PbSnO2 (lead tin oxide) (space group P4mm) | DFT (LDA) | Voigt–Reuss–Hill shear modulus: 22.69 GPa | VRH Young's modulus: 57.97 GPa | elastic constant C11: 95.66 GPa | elastic constant C12: 84.01 GPa | elastic constant C13: 23.19 GPa
rock-salt hafnium nitride | DFT (LDA) | density of states within about 0.2 eV of the Fermi energy: 0.313 states/eV per atom | average Fermi velocity: 10.70 10⁵ m/s
titanium dichloride (TiCl2) (space group P-3m1), at a pressure of 0.5 GPa | DFT-HSE06 (remark: doubtful) | magnetic moment: 0.08 Bohr magnetons per atom
BaSrZrGeO6 (space group F-43m) | DFT-PBEsol | me*: 0.43 m0
ordered Ga0.5Al0.5P0.5Sb0.5 (space group Pmm2) | DFT-HSE06 (remark: doubtful: the step to a band edge, which was taken from another method's bands, may not hold here) | theoretical Eg: 1.00 eV
lead(II) sulfide (PbS), two-dimensional (2D) nanosheet | DFT-PBEsol | electron affinity: 2.88 eV
4H-SiC (space group P63mc), +1% biaxial strain in the (11-20) plane | EDIP (force field) | energy relative to the unstrained structure: 3.153 meV atom⁻¹ | mean in-plane stress σ∥ (positive = tensile): 4.815 GPa
fcc iridium | DFT-PBE | density of states within about 0.2 eV of the Fermi energy: 0.940 states/eV per atom | average Fermi velocity: 7.723 10⁵ m/s | Voigt–Reuss–Hill shear modulus: 231.4 GPa | VRH Young's modulus: 569.5 GPa | elastic constant C11: 598.5 GPa | elastic constant C12: 229.5 GPa; vs experiment: shear modulus 217 GPa, Young's modulus 530 GPa (fcc, 298 K, annealed), C11 580 GPa (single crystal, 300 K), C12 242 GPa (single crystal, 300 K)
InGa4YN6 (indium gallium yttrium nitride) (space group P3m1), -1.5% (0001) biaxial strain, out-of-plane dimension fixed | PET-OMat-S (machine-learned potential) | energy relative to the unstrained structure: 6.282 meV atom⁻¹ | mean in-plane stress σ∥ (positive = tensile): -5.112 GPa
wurtzite indium nitride | DFT-HSE06 | theoretical smallest valence-to-conduction band gap at the same k-point: 0.383 eV; vs experiment: band gap 0.7 eV (approximate)
CuMnAlF6 (copper manganese aluminum fluoride) (space group P-31c) | DFT-r2SCAN | highest spin moment of any atom: 4.650 Bohr magnetons
niobium diselenide (NbSe2), two-dimensional (2D) nanosheet, uniaxially strained by -1% along a shortest lattice vector | DFT-PBEsol | work function: 5.56 eV
ordered LiTa0.5Nb0.5O3 (space group P4/mmm) | HSE06@PBE | theoretical Eg: 3.43 eV
Ti2GaAl (space group Pmm2) | PET-OMat-S (machine-learned potential) | Voigt–Reuss–Hill shear modulus: 61.06 GPa | VRH Young's modulus: 154.3 GPa
ordered In0.5Ga0.5N (space group Cm), -4.5% [001] uniaxial strain | r²SCAN+D3(BJ) | me*: 0.10 m0
SnSi5C3Ge3 (space group P3m1), +1% uniaxial strain along [0001] | DFT-PBE | average volume per atom: 16.8 Å³ per atom
ordered Sn0.5Si0.5O2 (space group P2), +3% [100] uniaxial strain | MACE-MPA-0 (machine-learned potential) | average volume per atom: 14.9 Å³ per atom
intermetallic Sc2CuGa8 (space group P4/mmm), lattice parameters set to Lu2CuGa8 values | DFT-r2SCAN | theoretical Eg: 0.00 eV
MgSnSTe (space group P4/mmm) | DFT-PBE | average volume per atom: 26.1 Å³ per atom
ordered Ga0.5Al0.5As0.5Sb0.5 (space group Pmm2) | DFT-PBEsol (remark: without LO-TO splitting) | highest optical phonon frequency at Γ: 343 cm-1
intermetallic PtCuAl (space group P3m1), lattice parameters set to NiCuAl values | DFT-r2SCAN | density of states within about 0.2 eV of the Fermi energy: 0.422 states/eV per atom | average Fermi velocity: 7.676 10⁵ m/s
InCuO (space group C2/c), at 10 GPa | DFT-r2SCAN | maximum first-shell bond length around oxygen: 1.835 Å | relative change in volume ΔV/V0: -15.68 %
lithium niobate (LiNbO3) (space group R-3), R3 configuration, 57% heteroatomic pairs | SevenNet-0 (machine-learned potential) | average volume per atom: 15.1 Å³ per atom; vs experiment: LiNbO3 (R3c): volume 10.62 Å³/atom (293 K, diffraction)
BC8 tin | revPBE | theoretical Eg: 0.00 eV; vs experiment: Sn (α (gray tin), Fd-3m): band gap 0.0 eV (zero-gap)